boron carbide (B4C) (Cm), structure relaxed at the r²SCAN level; mTASK; theoretical Eg 3.65 eV [experiment: B4C (R-3m): band gap 2.09 eV (optical measurements)]
orthorhombic aluminum tungstate; revPBE+D3 (remark: D3 may have made this false); formation enthalpy -2.29 eV atom⁻¹
Heusler Ru2VSi; LDA; cell parameter a 5.830 Å
MgAl2O4 spinel (Fd-3m); revPBE+D3 (remark: the highest polar mode's); Γ-point TO mode frequency 672 1/cm
K2Sn2S5 (C2/c), r2SCAN+rVV10 optimized structure; QSGW with the vertex; theoretical Eg 3.04 eV [experiment: band gap 2.36 eV (monoclinic)]
honeycomb sodium iridate; vdW-DF2; volume 12.1 Å3/atom
tetragonal TlInTe2 (I4/mcm), on the r2SCAN+rVV10 structure; DD-r²SCANH with spin-orbit coupling; theoretical smallest direct gap 1.07 eV
antifluorite magnesium germanide (Fm-3m); optB88-vdW; cell parameter a 6.388 Å [experiment: a = 6.38 Å (300 K)]
Mn2Mo3O8 (P6_3mc); vdW-DF3-opt2; magnetic moment per atom 0.00 μB per atom
ordered Ba0.9Sr0.1TiO3 (P4); RPBE (remark: of the electrons alone, at long wavelengths); refractive index 2.32; double refraction 0.235
WTe2 (Pmn21); LDA; volume 24.7 Å3/atom
CsInTe2 (C2/c); LDA (remark: it relaxed far from the starting structure); volume 40.0 Å3/atom [experiment: volume 42.56 Å³/atom (293 K, diffraction)]